Calculated properties

Within r2SCAN, BaSnGe3 [I4mm] is found to have a solar absorption efficiency of a flat surface of 36 %, a −ε′/ε″ (800 nm) of 0.35, an optical reflectance for 800 nm light of 64 % and a visible light transmittance of a film 10 nm thick of 19 %.
SrPdN [P4_2/mmc, No. 131] was studied in PBE, where its cell volume per atom equals 19 A^3/atom.
Within HSE06+D3, double perovskite Ba2ScNbO6 [Fm-3m] is found to have a net spin moment of 0.0 Bohr magnetons per atom.
When RhTe2 (C2, Pa-3) is measured, the superconducting temperature is 1.51 K. 1T-RhTe2 [P-3m1] was studied in anisotropic Eliashberg theory in PBEsol, where its superconducting critical temperature Tc (anisotropic Migdal–Eliashberg) equals 2.9 K.
O3-type NaCrS2 was studied in r2SCAN, where its CBM effective mass equals 0.76 m_0.
Within r2SCAN, SrLa4Ti4O15 [P3c1, No. 158] is found to have an ε_elec from r2SCAN of 5.28.
Within r2SCAN+rVV10, Cs3InP2 [Ibam, No. 72] is found to have a net spin moment of 0.0 Bohr magnetons per atom.
When Sc2O3 (Ia-3) is measured, the volume is 11.92 Å³/atom (diffraction). A-type Sc2O3 was studied in HSE06, where its cell volume per atom equals 11 A^3/atom.
rock-salt YSe [Fm-3m] was studied in PBEsol, where its Allen–Dynes logarithmic average frequency equals 11.2 meV, its clean-limit London penetration depth equals 40 nm, its ξ_clean equals 171 nm, its relative width of the superconducting gap distribution on the Fermi surface equals 69 % and its twice the first moment of the Eliashberg function α²F(ω) equals 133 meV².
Na2SbAsSe4 [P1] was studied in DD-RSH-CAM with spin-orbit coupling, where its theoretical E_gap equals 1.7 eV.
Experimentally, GeS2 (phase not stated) has a formation enthalpy of -125.4 kJ/mol (298 K). 1T-GeS2 was studied in r2SCAN+D4, where its ΔHf equals -0.3 eV per atom.
Within r2SCAN, KZrO2 [R-3m] is found to have a photon-energy span of the optically clear window above the lowest-lying plasmon mode of 2.81 eV, a hyperbolic bandwidth of 1.73 eV, a C*ab of 40, a CIELAB L* of 69, a CIELAB red–green component of 7 and a yellowness (b*) of 39.
Within r2SCAN+rVV10, Tl2HgSnSe4 [I-42m] is found to have a cell volume per atom of 28 A^3/atom.
Na2LiAgTe2 [Ibam, No. 72] was studied in r2SCAN+rVV10, where its ΔHf equals -0.8 eV per atom.
Pt3Al5Si [P3m1, No. 156] was studied in a learned potential, on a structure that the potential relaxed and DFT didn't, where its V_MLIP (MLIP-relaxed geometry, not DFT-relaxed) equals 16.64 A^3/atom, its ΔEf with both energy and relaxation from an ML potential instead of DFT equals -0.841 eV per atom and its ΔE_MLIP vs. competing phases (MLIP-relaxed, not DFT-relaxed) equals 21 meV/atom.
full-Heusler YPd2Sb (compare: mixture) was studied in BEEF-vdW, where its BEEF-vdW formation energy equals -0.857 eV per atom, its formation energy uncertainty from the BEEF-vdW ensemble equals 0.091 eV per atom, its ensemble uncertainty of the reaction energy for formation from the competing phases equals 54 meV/atom and its ensemble probability of stability against decomposition into its competing phases equals 19 %.
Within rev-vdW-DF2, Bi2GeI2 [R-3m, No. 166] is found to have a net spin moment of 0.0 Bohr magnetons per atom.
CsAlSiSe4 [I-4, No. 82] was studied in r2SCAN+rVV10, where its ΔHf equals -1.1 eV per atom.
NaInTeSe [I2_12_12_1, No. 24] was studied in HSE06, where its theoretical smallest direct gap equals 2.22 eV.
CsKCl2F2 [P4/mmm] was studied in DD-r2SCANH with spin-orbit coupling, where its DD-r²SCANH Eg(min. direct) − Eg(fundamental) equals 0.03 eV.
Within r2SCAN, Ti3Mo3Sn2 [R32] is found to have a net spin moment of 0.1 Bohr magnetons per atom.
Within r2SCAN, CaMgCd4 [P6/mmm, No. 191] is found to have a hyperbolic bandwidth of 0.00 eV, a C*ab of 1, a CIELAB L* of 89, a CIELAB red–green component of -1, a yellowness (b*) of -1 and a smallest eigenvalue of the plasma frequency tensor of 6.24 eV.
ScCoSi [Pnma] was studied in r2SCAN, where its mass density equals 5.07 g/cm³, its E_hull (compound itself excluded from the hull) equals -57 meV/atom, its cohesive energy Ec equals 5.26 eV per atom and its DOS(EF) equals 0.42 per eV per atom.
ScAu2 [I4/mmm, No. 139] (element: Au) was studied in PBEsol, harmonic, where its lowest non-acoustic phonon frequency at Γ using the PBEsol functional (negative values denote imaginary modes) equals 98 cm⁻¹, its highest Γ-point phonon frequency without LO-TO splitting (PBEsol) equals 217 cm⁻¹, its lowest cell-doubling zone-boundary phonon frequency from PBEsol (imaginary frequencies given as negative) equals 34 cm⁻¹, its largest imaginary phonon frequency from PBEsol (shown as negative, 0 if none) equals 0 cm⁻¹, its maximum lattice vibrational frequency at the PBEsol level equals 267 cm⁻¹ and its centroid of the PBEsol phonon density of states equals 132 cm⁻¹.
Within HSE06, Sr3WO6 [P21/c] is found to have a theoretical smallest direct gap of 4.74 eV.
ZrGe2O6 [R3, No. 146] (nonmagnetic calculation) was studied in r2SCAN+rVV10, where its mass density equals 5.45 g/cm³ and its cohesive energy Ec equals 5.87 eV per atom.
Within r2SCAN, XA-type Fe2CoSi is found to have a shear modulus μ of 112 GPa and an E-modulus of 287 GPa.
Within r2SCAN, antiperovskite La3InC is found to have a cell volume per atom of 29 A^3/atom.
Within r2SCAN+rVV10, Ca3Pd2H7 [Immm] is found to have a ΔHf of -0.6 eV per atom.
Within r2SCAN, Y2Ni2Ga [Immm, No. 71] is found to have a theoretical E_gap of 0.0 eV.
Within DD-r2SCANH, LiClF2 [I-42d, No. 122] is found to have a theoretical E_gap of 7.7 eV.
Within r2SCAN, LiZnSbO4 [Imma] is found to have a cell volume per atom of 11 A^3/atom.